DFT results

formula  space group  system  theory  calculated smallest direct gap [eV]  expt.
MgZn₃O₄  Cm, #8  (010) surface, 4.9 Å slab  PBEsol  1.882  Mg0.25Zn0.75O (alloy, wurtzite, P63mc): band gap 3.8 eV (film, 300 K, optical absorption)